Computed values

AuIn2 (Fm-3m), -1.6% uniaxial strain along [111] | GGA-PBEsol | V/N: 23 Å³/atom [lab value: unstrained AuIn2 (Fm-3m): volume = 22.91 Å³/atom (diffraction)]
LuHCl (R-3m) | HSE06+D3(BJ) | V/N: 16 Å³/atom
BaSbAsO6 (P312) | PET-OMAD-S+D3(BJ) (machine-learned potential) | V/N: 15 Å³/atom
spinel CdGa2O4 | r2SCAN+rVV10 | V/N: 11 Å³/atom
CuAl2-type AgIn2, (110) in-plane biaxial strain of -3% | TM | V/N: 21 Å³/atom [lab value: unstrained AgIn2 (I4/mcm): volume = 22.17 Å³/atom (diffraction)]
YAg5As (P4/mmm) | GGA-PBEsol | V/N: 20 Å³/atom
Ta2NbN3 (P-62c) | DFT-LDA | V/N: 11 Å³/atom
AgHg2GaTe4 (I-42m), (001) in-plane biaxial strain of +2.4% | HSE | V/N: 34 Å³/atom
Sn2TiTe6 (C2/m) | optPBE-vdW | V/N: 32 Å³/atom
Ta4Nb7Mo (I4/mmm) | BEEF-vdW | V/N: 18 Å³/atom
ordered PtSe0.75S0.25 (I-42m) | GGA-PBEsol | V/N: 21 Å³/atom
KCuC2 (P4/mmm) | DFT-LDA | V/N: 21 Å³/atom [lab value: KCuC2 (P42/mmc): volume = 22.92 Å³/atom (diffraction)]